compound & space group & method & cell volume per atom [Å³ per atom] & expt. \\
\hline
ordered SnS1.25Se0.75 & Cm & GGA-PBEsol & 24.4 & - \\
rock-salt potassium chloride & - & PET-OMat-S+D3(BJ) (machine-learned potential) & 30.7 & volume = 31.15 Å³/atom (diffraction) \\
InGaAsBi & R3m & GGA-PBE & 31.3 & - \\
In3Al2P5 & R3m & GGA-PBE & 24.1 & - \\
B2 NiMn & - & GGA-PBE & 12.4 & volume = 13.23 Å³/atom (diffraction) \\
Sr3AlN3 & P63/m & GGA-PBE & 19.5 & - \\
TiNbAl4 & Amm2 & PET-OMat-S (machine-learned potential) & 16.3 & - \\
Na2CuAgCo4O8 & P-1 & revPBE & 10.2 & - \\